Simulation summary

crystal	symmetry	system	measured	theory	remark	result
dolomite-type SrSn(BO₃)₂	R3̄, rhombohedral	-	-	r²SCAN	-	lattice thermal conductivity along a at 300 K by the Boltzmann equation in r2SCAN 8.72 W/(m K); lattice thermal conductivity along b at 300 K by the Boltzmann equation in r2SCAN 8.72 W/(m K); lattice thermal conductivity along c at 300 K by the Boltzmann equation in r2SCAN 5.59 W/(m K); free path beyond which half of the heat is carried at 300 K by the Boltzmann equation in r2SCAN 42.9 nm; mean lattice thermal conductivity with one isotope of each element at 300 K by the Boltzmann equation in r2SCAN 7.77 W/(m K); share of the heat-carrying phonons' scattering that is by four-phonon collisions at 300 K by the Boltzmann equation in r2SCAN 7.4 %
NaMnVO₄	Pnma, orthorhombic	-	-	r²SCAN+U	without LO-TO splitting	top optical phonon 905 cm-1
Ca₉Pb₃O₂	P3̄m1, trigonal	-	-	r²SCAN	-	volume 25.3 Å³/atom
Bi₄GeTe₇	P3̄m1, trigonal	-	band gap 0.21 eV (powder, temperature dependence of resistivity in the intrinsic region)	HSE	without spin-orbit coupling	calculated band gap 0.95 eV
LiPd₆In₈	Pm3̄m, cubic	-	-	r²SCAN, with independent particles	-	film's extinction coefficient k at 365 nm 2.21; film's refractive index n at 365 nm 1.61
Sc8C2N3	C2/m	-	-	r²SCAN	-	volume 14.8 Å³/atom
PmZn₃	P6₃/mmc, hexagonal	-	-	linear response in r²SCAN	-	electron-phonon coupling λ 0.74
Ti3AlN	Pm-3m	temperature: 300	-	self-consistent phonons (a learned potential corrected by r²SCAN, on DFT's structure as the potential relaxed it when warm)	-	temperature from which it is stable by SCPH in a potential corrected to r2SCAN 2080 K
Tb₂Cr₂C₃	C2/m, monoclinic	-	-	r²SCAN	-	volume 13.6 Å³/atom
Li₃CuF₆	R3̄, rhombohedral	-	-	r²SCAN	the magnetic order is undecided	largest atomic moment 1.22 μB; magnetisation 0.00 T; lead of parallel spins over the best other order -1 meV per magnetic atom
La₄Mg	I4/m, tetragonal	-	-	r²SCAN	-	energy of formation -0.03 eV/atom
Sr₃Ga₂O₆	R3̄, rhombohedral	-	-	r²SCAN	-	volume 16.2 Å³/atom
YMgGa	P6̄2m, hexagonal	-	-	r²SCAN	-	density 4.51 g/cm³; energy above competing phases -52 meV/atom; cohesive energy 3.48 eV/atom; states at Fermi level 0.11 per eV per atom
Cr₄O(PO₄)₂	P2₁/c, monoclinic	-	-	Boltzmann equation in r²SCAN+U	-	share of the lattice thermal conductivity that is tunnelling between modes at 300 K by the Boltzmann equation in r2SCAN+U 16.77 %; mean width of the phonons, as a share of their frequency, at 300 K by the Boltzmann equation in r2SCAN+U 2.23 %
beryllium telluride (BeTe)	F4̄3m, cubic	-	-	r²SCAN, without spin-orbit coupling, over all directions	-	mean electron mass 0.36 m_e
iridium monosilicide (IrSi)	P2₁3, cubic	-	-	r²SCAN	-	net moment 0.00 μB/atom